Simulation summary

Within revPBE+D3, CdTl₄I₆ (P4/mnc, No. 128) is found to have an E_form of -0.65 eV atom⁻¹. LiAlPO₅H (P1̄, No. 2) was studied in r2SCAN0, where its static dielectric constant κ equals 6.6. β-iron disilicide was studied in r2SCAN+D4, where its lattice parameter a equals 9.779 angstrom, its b equals 7.684 angstrom and its c equals 7.731 angstrom. In experiments on it, a = 9.877, b = 7.814, c = 7.83 Å (beta, orthorhombic, Cmce setting, powder XRD, on the paper's own axes). spinel iron chromium sulfide (Fd3̄m, No. 227) was studied in rev-vdW-DF2, where its lattice parameter a equals 9.827 angstrom. In the lab, FeCr2S4 (Fd-3m) shows a = 9.995 Å (spinel).